Calculated properties

Crystal  Space group  System  Functional  Result  measured
AgBr$_3$Hg  C2/m  -  r2SCAN+D4  shear modulus 3 GPa; Young's modulus 10 GPa  -
Ba$_3$S$_4$Sn  Pm$\bar{3}$m  -  r2SCAN meta-GGA  shear modulus 25 GPa; Young's modulus 63 GPa  -
Ag$_2$CuPS$_4$  I$\bar{4}$  (112) facet  r2SCAN meta-GGA  surface energy 0.4 J/m2  -
Ho3Ni6Si2  Im-3m  -  r2SCAN meta-GGA  shear modulus 77 GPa; Young's modulus 193 GPa  -
CCoTh$_2$  Cmcm  (010) facet  r2SCAN meta-GGA  adsorption energy of whole N2 in r2SCAN -1.50 eV  -
Th2HTe3  Pnma  -  r2SCAN meta-GGA  volume 27 Å³/atom  -
CaPd$_4$Sb$_2$  P4$_2$/mnm  (310) facet  r2SCAN meta-GGA  work function 4.1 eV  -
O$_3$SnZr  R$\bar{3}$  -  HSE06 hybrid DFT  calculated least direct gap 3.80 eV  -
Zr2AlB6  P6/mmm  -  r2SCAN meta-GGA  shear modulus 153 GPa; Young's modulus 372 GPa  -
AsCrRh  P$\bar{6}$2m  -  r2SCAN meta-GGA  largest atomic moment 3.42 μB; magnetisation 0.00 T; size of the spin polarisation at Fermi level 0.00 %; lead of parallel spins over the best other order -14 meV per magnetic atom  ordered moment = 2.21 μB (for Cr, 3.5 K, neutron powder diffraction)
LiAlSi  F-43m  (110) surface  RPBE  adsorption energy of H by RPBE -0.11 eV  -
Fe$_2$Ge$_3$Mn$_3$  P6$_3$/mcm  B interstitial  r2SCAN meta-GGA  binding energy of one added B atom 0.17 eV; volume that one added B atom takes up -1.4 Å³; change of the cell's net moment with one B atom added -2.72 μB  -